Si55PC8 in Cm; r²SCAN; unit-cell parameter a 17.41 Å; cell length b 14.56 Å; cell length c 12.05 Å
Au4Al in Cmmm; PBEsol; cell volume per atom 18 Å³ per atom; vs experiment: Au4Al (P213): volume 16.59 Å³/atom (diffraction)
InBN2 in I-42d, (110)-oriented surface, t_film = 4.8 Å; MGGAC; theoretical band gap Eg 0.9 eV
6H-BaFeO3, bromine replacing iron (site 2 of 2), 1 out of 6; PBEsol; unit-cell parameter a 5.607 Å; cell length c 13.72 Å; average of the 6 shortest interatomic distances from the doping site 1.974 Å; change in cell volume per atom 2.374 %
Fe2PtPdNi2 in P4/mmm, (110)-oriented surface, t_film = 11.1 Å; HSE06 (remark: doubtful: it includes the strain energy of another functional's geometry); surface formation energy 1.6 J/m2
indium bismuthide (InBi) in P-6m2, (11-20)-oriented surface, t_film = 12.0 Å; optPBE-vdW; theoretical band gap Eg 0.0 eV
Mn3Co7 in P4/mmm, (101)-oriented surface, t_film = 4.8 Å; PBEsol (remark: not the ground state; doubtful); average nearest-neighbor distance ⟨dNN⟩ 2.327 Å; separation of the film's two opposite outermost atomic planes 4.233 Å; minimum nearest-neighbour distance 2.245 Å
Zr6C2N in P-31m, Hf substituting for Zr, 1 in 18; r²SCAN (remark: doubtful: the cells may differ in a second way, such as a distortion that only some of them made, so their differences needn't come from the stated change); unit-cell parameter a 5.744 Å
NbMnFeAl in F-43m; PBEsol+DMFT; largest long-lived d-shell local moment in the paramagnetic state 1.371 Bohr magnetons; maximum equal-time d-shell moment 2.326 Bohr magnetons
In2Ga2SSe3 in Pm, sheet, 2 layers; PET-OMat-S+D3(BJ) (machine-learned potential); cleavage energy 0.3 J/m2
HfZr2Ti4N7 in R3m, oxygen replacing nitrogen (site 4 of 7), O doping level: 4.76%; r²SCAN; unit-cell parameter a 3.108 Å; cell length c 53.08 Å; average of the 6 shortest interatomic distances from the doping site 2.313 Å; change in cell volume per atom 0.230 %
CABB (Cs2AgBiBr6) in I4/mmm, iodine replacing bromine, 1 out of 18; r²SCAN; energy of substitution 0.5 eV
Ca2NiC2 in P-3m1; HSE06; mean density of states in a window of roughly ±0.4 eV centred on EF 0.411 states/eV per atom
NaCuF3 in Pnma, (100) surface, 11.1 Å film; r²SCAN (remark: doubtful: two programs disagree under PBEsol); total magnetic moment per atom 0.2 μB/atom
tetradymite-type Sb2SeTe2 in R-3m, As substituting for Sb, 7.14% As; HSE06+D3; unit-cell parameter a 4.161 Å; cell length c 30.19 Å; average of the 6 shortest interatomic distances from the doping site 2.896 Å; change in cell volume per atom -0.699 %
Cr9Ru4 in R-3m; r²SCAN; unit-cell parameter a 4.638 Å; cell length c 25.38 Å